Simulation summary

Q: What does SOGGA11 give for rock-salt HfN (Fm3̄m)?
A: The density of electronic states g(E) within roughly 0.2 eV on either side of the Fermi level is 0.299 states/eV per atom, the Fermi-surface average of v_F is 10.93 10⁵ m/s, the modulus of rigidity (Hill average) is 189.1 GPa, the polycrystalline Young's modulus (Hill) is 463.9 GPa, the Poisson's ratio (Voigt–Reuss–Hill average) is 0.227 and the v_L (polycrystal) is 6.220 km/s.
In the lab, HfN (Fm-3m) shows a shear modulus of 202 GPa (cubic), a Young's modulus of 464 GPa (NaCl type) and a Poisson's ratio of 0.28 (sound velocity).

Q: What does rMS-RPBEl give for DyCuNiGe2 (I-4m2)?
A: The density of electronic states g(E) within roughly 0.2 eV on either side of the Fermi level is 1.251 states/eV per atom, the spin polarization around the Fermi energy is -68.40 % and the maximum local spin moment is 4.646 Bohr magnetons.

Task: estimate the r²SCAN result for monoclinic NiRh₂Se₆ (C2/m).
Answer: density of electronic states g(E) within roughly 0.2 eV on either side of the Fermi level 0.385 states/eV per atom

Q: What does PBEsol give for cubic PtCo₄Ti (F4̄3m)?
A: The density of electronic states g(E) within roughly 0.2 eV on either side of the Fermi level is 1.497 states/eV per atom, the spin polarization around the Fermi energy is -70.88 %, the modulus of rigidity (Hill average) is 89.13 GPa, the polycrystalline Young's modulus (Hill) is 236.7 GPa, the elastic modulus C11 is 339.3 GPa and the elastic modulus C12 is 173.6 GPa.

Task: estimate the LDA result for cubic Bi₃Ga₄N (Pm3̄m).
Answer: density of electronic states g(E) within roughly 0.2 eV on either side of the Fermi level 0.561 states/eV per atom

Q: What does PBEsol give for cubic Co₂Zr (Fd3̄m)?
A: The density of electronic states g(E) within roughly 0.2 eV on either side of the Fermi level is 1.233 states/eV per atom.

Q: What does LDA give for trigonal Pt₂VSSe₅ (P3m1)?
A: The density of electronic states g(E) within roughly 0.2 eV on either side of the Fermi level is 0.433 states/eV per atom, the spin polarization around the Fermi energy is 66.80 % and the maximum local spin moment is 1.356 Bohr magnetons.

Task: estimate the r²SCAN result for cubic SnHg₃S₄ (Pm3̄m) (on the lattice of Pb3SnS4).
Answer: density of electronic states g(E) within roughly 0.2 eV on either side of the Fermi level 0.200 states/eV per atom